crystal	symmetry	case	expt.	functional	remark	result
rhombohedral SnSb7 (tin antimonide)	No. 160	-	-	DFT-PBE	-	calculated density 6.374 g/cc; mean distance to the closest neighbouring atom 2.935 Å; lattice parameter a 8.668 Å; c 11.66 Å; average Sn-site bond length (6 nearest neighbors) 3.175 Å
Al2AsSb	R3m	+1.6% biaxial strain in the (0001) plane, other dimensions held	-	PBE+D3	doubtful: it includes the strain energy of another functional's geometry	strain energy per atom 11.92 meV atom⁻¹
orthorhombic AgLi2F3 (silver lithium fluoride)	No. 71	at 4.5 GPa	-	PBE+D4	-	calculated band-gap energy 1.45 eV
NbO2	-	sheet	-	DFT-PBE	doubtful: it includes the strain energy of another functional's geometry	formation energy -2.22 eV atom⁻¹
ZrSnSe4 (zirconium tin selenide)	-	two-dimensional crystal, -1.5% biaxial strain in its plane	-	DFT-r2SCAN	-	mean distance to the closest neighbouring atom 2.684 Å; geometric thickness (center to center of the outermost atoms) 3.200 Å; shortest Zr nearest-neighbour distance 2.683 Å; longest Zr–neighbour distance in the first coordination sphere 2.733 Å
trigonal titanium disulfide	No. 164	-1.2% uniaxial strain along [1-100]	-	GFN1-xTB (tight binding)	doubtful: it relaxed to a cell whose proportions differ from the given one's by over 8%	density of states N(E) averaged over approximately E_F ± 0.2 eV 0.338 states/eV per atom; average electron speed at the Fermi level 1.020 10⁵ m/s; strain energy per atom 0.574 meV atom⁻¹; uniaxial stress (tension positive) -1.176 GPa
tetragonal Fe2PtPd intermetallic	No. 139	-	-	PET-OMat-S (machine-learned potential)	without LO-TO splitting	ω_max(Γ) 227 cm⁻¹
GaSb	I-4m2	-	GaSb (zinc blende, F-43m): highest zone-centre phonon = 225.6 cm⁻¹ (Raman scattering)	PET-MAD-S 1.6 (machine-learned potential)	without LO-TO splitting	ω_max(Γ) 143 cm⁻¹
trigonal AlGaB2N4	No. 156	+1.5% biaxial strain in the (0001) plane	-	HSE06@PBE	-	calculated band-gap energy 4.46 eV
MgSr2TeO6	P4/mmm	P4/mmm order with 33% unlike pairs	-	DFT-PBEsol	-	cell volume per atom 12.9 Å3/atom
ZrGeO4	I41/a	+0.75% uniaxial strain along [001]	unstrained ZrGeO4 (I41/a): volume = 10.41 Å³/atom (diffraction)	DFT-PBEsol	-	cell volume per atom 10.4 Å3/atom
rhombohedral Hf2FePt3 intermetallic	No. 166	-	-	MACE-MPA-0 (machine-learned potential)	-	Voigt–Reuss–Hill shear modulus 87.42 GPa; Hill Young's modulus E_H 230.8 GPa; C11 351.9 GPa; C12 153.1 GPa; C13 139.5 GPa; C33 356.9 GPa
trigonal CoZr3Ni2Si3 (cobalt zirconium nickel silicide)	No. 156	-1% biaxial strain in the (0001) plane	-	DFT-PBE	-	lattice parameter a 3.924 Å; c 11.23 Å; calculated density 5.922 g/cc; mean distance to the closest neighbouring atom 2.461 Å; shortest Si nearest-neighbour distance 2.397 Å; longest Si–neighbour distance in the first coordination sphere 2.903 Å
rhombohedral Ga2PAs	No. 160	-	GaP0.5As0.5 (alloy, F-43m): smallest direct gap = 2.04 eV (polycrystal, 1e+17 carriers per cm³, 300 K, electroreflectance)	B3LYP+D3(BJ)-ATM	-	calculated E_g^dir 2.349 eV
LaYO3	P-3m1	-	-	rVV10	-	average electron effective mass 1.04 m0
monoclinic indium monoselenide	No. 12	+2.4% biaxial strain in the (001) plane	-	PBE+D3(BJ)	-	longest In–neighbour distance in the first coordination sphere 2.845 Å; strain component in the direction normal to (001) -4.738 %
orthorhombic MgCuVO4 (magnesium copper vanadium oxide)	No. 63	-	-	PBE+U	-	largest local magnetic moment (spin contribution) 0.000 μ_B
tetragonal Ba2ZrTiO6 (barium zirconium titanium oxide)	No. 123	-	-	rigid-ion Morse (force field)	-	C44 101.2 GPa
rocksalt hafnium nitride	-	-1.2% biaxial strain in the (001) plane	-	PET-OMat-S (machine-learned potential)	without LO-TO splitting	ω_max(Γ) 506 cm⁻¹
anticotunnite rubidium sulfide	-	-	-	DFT-PBE	-	calculated E_g^dir 2.165 eV
rhombohedral CdHgTe2 (cadmium mercury telluride)	No. 160	-	-	PET-MAD-S 1.6 (machine-learned potential)	-	cell volume per atom 35.3 Å3/atom
TiVC2	P4/mmm	-	-	LDA (VWN)	doubtful: it includes the strain energy of another functional's geometry	relative energy E_rel (reference: R-3m ordering) 25.61 meV atom⁻¹
monoclinic MoCrSi2 (molybdenum chromium silicide)	No. 4	+1.6% biaxial strain in the (100) plane, other dimensions held	-	TPSS	-	density of states N(E) averaged over approximately E_F ± 0.2 eV 0.924 states/eV per atom
Li2NaBi	Fm-3m	on the lattice of Li2AgBi	-	DFT-PBE	-	calculated band-gap energy 0.38 eV